Computed values

We ran PBEsol on In3GaS3Se3 (space group R3) and found that its atomic volume is 23 Å³ per atom.
When tetragonal Rb2Ca2SbBi (space group P4mm) is calculated with r2SCAN, the atomic volume is 42 Å³ per atom.
When Hg5S4Te (space group I-4) is calculated with r2SCAN, the atomic volume is 28 Å³ per atom.
We ran PET-MAD-S 1.6 (machine-learned potential) on tetragonal In2AlGaTe4 (space group I-42m) and found that its atomic volume is 31 Å³ per atom.
We ran r2SCAN on Au (uniaxial strain ∥ [110]: +1%) and found that its atomic volume is 18 Å³ per atom. Experimentally, unstrained Au (Fm-3m) has a volume of 16.96 Å³/atom (diffraction).
When rhombohedral SrBaBr2 (space group R-3m) is calculated with r²SCAN-L, the atomic volume is 47 Å³ per atom.
We ran PET-OMAD-S (machine-learned potential) on tetragonal MgSe (space group P42/mnm) (at a pressure of 3 GPa) and found that its atomic volume is 25 Å³ per atom.
When rhombohedral Cu3VSe3Te (space group R3m) is calculated with vdW-DF-C09, the atomic volume is 22 Å³ per atom.
When trigonal LiScTe2 (space group P3m1) is calculated with TM, the atomic volume is 28 Å³ per atom.
We ran r2SCAN on NbRh3 (space group Pm-3m) (+3% biaxial strain in the (110) plane) and found that its atomic volume is 15 Å³ per atom. When unstrained NbRh3 (Pm-3m) is measured, the volume is 14.34 Å³/atom (diffraction).
When rhombohedral ScAgTe2 (space group R3m) is calculated with r²SCAN+D3(BJ), the atomic volume is 29 Å³ per atom.
We ran PET-MAD-S 1.6 (machine-learned potential) on HgZn2S2Te (space group P3m1) and found that its atomic volume is 24 Å³ per atom.
When orthorhombic AlGa2NAs2 (space group Imm2) is calculated with SevenNet-l3i5 (machine-learned potential), the atomic volume is 19 Å³ per atom.
When monoclinic RbNaAg4Au2S4 (space group C2/m) is calculated with HSE06, the atomic volume is 29 Å³ per atom.
When trigonal BaLaNi2P2 (space group P-3m1) is calculated with AM05, the atomic volume is 20 Å³ per atom.
We ran PBEsol on triclinic CuAgAl2Se2Te2 (space group P1) and found that its atomic volume is 25 Å³ per atom.
We ran PBEsol on Zn2GeSiSb3As (space group P1) and found that its atomic volume is 26 Å³ per atom.
When rhombohedral InCrO2 (space group R-3m) (+1.5% equibiaxial strain in (11-20)) is calculated with PBEsol, the atomic volume is 13 Å³ per atom.
When monoclinic BaIn4Bi2 (space group C2/m) is calculated with PET-OMAD-S (machine-learned potential) (remark: doubtful: it relaxed to a cell whose proportions differ from the given one's by over 8%), the atomic volume is 30 Å³ per atom.
We ran optB88-vdW on rhombohedral AgRhS2 (space group R-3m) and found that its atomic volume is 20 Å³ per atom.
When hexagonal N (space group P63/mmc) (at a pressure of 1 GPa) is calculated with rev-vdW-DF2, the atomic volume is 18 Å³ per atom.
We ran r²SCAN+D3(BJ)-ATM on tetragonal Lu3Zn2Ga (space group P4/mmm) and found that its atomic volume is 20 Å³ per atom.
We ran PET-OMat-S (machine-learned potential) on TaW2Nb (space group Immm) and found that its atomic volume is 17 Å³ per atom.
When cubic MgZr3P (space group Pm-3m) is calculated with WC, the atomic volume is 23 Å³ per atom.